When orthorhombic Ag2InH5 (space group Cmcm, orthorhombic) is calculated with DFT-PBEsol, the cell volume per atom is 11 Å³/atom.
We ran PET-MAD-S 1.6+D3(BJ) (machine-learned potential) on triclinic C6H22Br4N2Sn (space group P-1, triclinic) (at a pressure of 4 GPa) and found that its cell volume per atom is 9 Å³/atom.
When hexagonal Y3Ni2Au3 (space group P-62m, hexagonal) is calculated with DFT-PBEsol, the cell volume per atom is 19 Å³/atom.
When trigonal Ti2ZrSe2Te4 (space group P3m1, trigonal) (biaxially strained by +0.8% in the (0001) plane) is calculated with r2SCAN+rVV10, the cell volume per atom is 28 Å³/atom.
When tetragonal FeIr3Ga2 (space group P4/mmm, tetragonal) is calculated with DFT-PBEsol, the cell volume per atom is 14 Å³/atom.
We ran PBE+U on monoclinic ZnCo2Cr2O8 (space group P21, monoclinic) and found that its cell volume per atom is 11 Å³/atom.
We ran DFT-PBEsol on tetragonal Mg2ZnO3 (space group I4/mmm, tetragonal) (biaxially strained by +0.5% in the (100) plane) and found that its cell volume per atom is 10 Å³/atom.
When Co3Ru2Cu2 (space group C2/m) is calculated with DFT (r2SCAN) (remark: doubtful), the cell volume per atom is 12 Å³/atom.
When Ba6NiMn (space group P-31c) is calculated with DFT (r2SCAN) (remark: not the ground state), the cell volume per atom is 51 Å³/atom.
When cubic Laves phase TiCo2 is calculated with PET-OMat-S (machine-learned potential), the cell volume per atom is 12 Å³/atom. In the lab, it shows a volume of 12.55 Å³/atom (diffraction).
When Rb5RhSO2 (space group P4/mmm) is calculated with DFT-PBEsol, the cell volume per atom is 31 Å³/atom.
We ran PET-OMAD-S+D3(BJ) (machine-learned potential) on Mg2SnSe4 (space group Fd-3m) and found that its cell volume per atom is 24 Å³/atom.